Simulation summary

HSE06 run on Ba3Ga3TaSi2O14 in P321 finished: calculated smallest direct gap = 5.74 eV, ρ_calc = 5.46 g/cm3, energy relative to competing phases = -17 meV atom⁻¹
HSE06 run on CsAs3O8 in P-3 finished: calculated smallest direct gap = 4.88 eV, calculated energy gap including spin-orbit interaction = 4.71 eV, ρ_calc = 4.17 g/cm3, energy relative to competing phases = 24 meV atom⁻¹
HSE06 run on Ca₂W₃O₈ in Cm finished: calculated smallest direct gap = 2.27 eV, calculated energy gap including spin-orbit interaction = 1.98 eV
HSE06 run on 2H-MoTe₂ in P6₃/mmc finished: calculated smallest direct gap = 1.43 eV, calculated energy gap including spin-orbit interaction = 1.06 eV [experimental value: smallest direct gap = 1.06 eV (roughly, as the A exciton's energy, at an unstated temperature, by spectroscopic ellipsometry, on exfoliated multilayer flakes), band gap = 1.0 eV (single crystal, resistivity versus temperature)]
HSE06 run on wurtzite ZnS in P6₃mc finished: calculated smallest direct gap = 3.44 eV [experimental value: band gap = 3.91 eV (2H, 2 K, gap at Gamma)]
HSE06 run on Ba₃Ge₂B₆O₁₆ in P1̄ finished: calculated smallest direct gap = 6.40 eV, calculated energy gap including spin-orbit interaction = 6.30 eV
HSE06 run on Dion–Jacobson KCa₂Nb₃O₁₀ in P2₁/m finished: calculated smallest direct gap = 3.50 eV, ρ_calc = 4.19 g/cm3, energy relative to competing phases = -3 meV atom⁻¹ [experimental value: optical gap = 3.5 eV (at an unstated temperature)]
HSE06 run on Tb₂SnS₅ in Pbam (remark: 4f levels left out) finished: calculated smallest direct gap = 0.98 eV, calculated energy gap including spin-orbit interaction = 0.92 eV